Simulation summary

- Sr2ZrTiO6 (space group Amm2): DFT-PBEsol volume 13.1 Å³/atom
- AgLiO (space group Cmme): SevenNet-0 (machine-learned potential) volume 15.4 Å³/atom
- NaLiSO (space group P3m1): DFT-PBE volume 17.1 Å³/atom
- rutile HfO2 (space group P42/mnm): revPBE volume 13.0 Å³/atom; vs lab value: HfO2 (P21/c): volume 11.53 Å³/atom (diffraction)
- TaNbCSi (space group R3m): DFT-PBEsol volume 13.9 Å³/atom
- Zr3TiO8 (space group I-42m): PET-OMAD-S (machine-learned potential) volume 10.9 Å³/atom
- La$_2$ScGaO$_6$ (space group P4/mmm): MACE-MPA-0 (machine-learned potential) volume 12.7 Å³/atom
- Cd$_3$Zn$_2$S$_5$ (space group R3m), +2% uniaxial strain along [11-20]: PET-OMat-S (machine-learned potential) volume 23.9 Å³/atom
- NaYBiI (space group P4/mmm): MACE-MPA-0 (machine-learned potential) volume 32.9 Å³/atom
- Pb$_2$HfZrO$_6$ (space group R3m), at 1.5 GPa: DFT-PBE volume 14.7 Å³/atom
- Hf2NbMoN4 (space group P3m1), +1.6% biaxial strain in the (0001) plane: DFT (LDA) volume 10.9 Å³/atom
- InGaS2 (space group R3m): PBE+D3(BJ) volume 23.7 Å³/atom
- InGaNAs (space group Pmm2): PBE+D3(BJ) volume 19.0 Å³/atom
- HfZr$_2$Ti$_3$N$_6$ (space group P3m1), -0.5% biaxial strain in the (11-20) plane: DFT-PBE volume 10.7 Å³/atom
- InGaSSe (space group P-6m2), -3% uniaxial strain along [0001]: SevenNet-0+D3(BJ) (machine-learned potential) volume 25.2 Å³/atom
- Rb2Mn4O9 (space group P42/m): PBE+U volume 16.5 Å³/atom